wurtzite-stannite copper zinc germanium sulfide in No. 31
functional: r2SCAN, of the electrons alone, at long wavelengths
refractive index anisotropy (Δn): 0.148
refractive index (RI): 2.775
measured: Cu2ZnGeS4 (I-4): refractive index 2.65 (at 886 nm, variable-angle spectroscopic ellipsometry)

BaRhSn$_{2}$Sb in I4mm, No. 107, wavelength: 633, thickness: 10
functional: DFT-PBEsol
minimum principal-axis plasma energy ħω_p,min: 3.31 eV
reflectance at 633 nm: 53 %
−ε$_{1}$/ε$_{2}$ at 633 nm: 0.00
L*: 79
CIELAB a*: -4
CIE b*: 3

AgMgAuO4 in Imma
functional: DFT-r2SCAN
ΔE vs. competing phases: 134 meV/atom

Mn$_{2}$Fe$_{2}$N in P4/mmm, No. 123
functional: DFT-r2SCAN
RMS Fermi velocity v$_{F}$,rms: 2.93 10⁵ m/s
majority-spin plasma frequency squared minus minority-spin plasma frequency squared: -2.7 eV²

brannerite-type MgV2O6 in C2/m
functional: r2SCAN+rVV10
density ρ: 3.76 g/cm^3
ΔE vs. competing phases: -11 meV/atom
atomisation energy per atom: 5.90 eV per atom

Li3ScF6 in R-3, no spin
functional: DFT-r2SCAN
density ρ: 2.85 g/cm^3
atomisation energy per atom: 5.00 eV per atom

Rb$_{3}$RhH$_{6}$ in Fm$\bar{3}$m, No. 225
functional: DFT-HSE06
calculated energy band gap: 4.56 eV

RbFeCoH$_{6}$ in P3m1, No. 156
functional: DFT-HSE06
calculated minimum direct band gap: 2.98 eV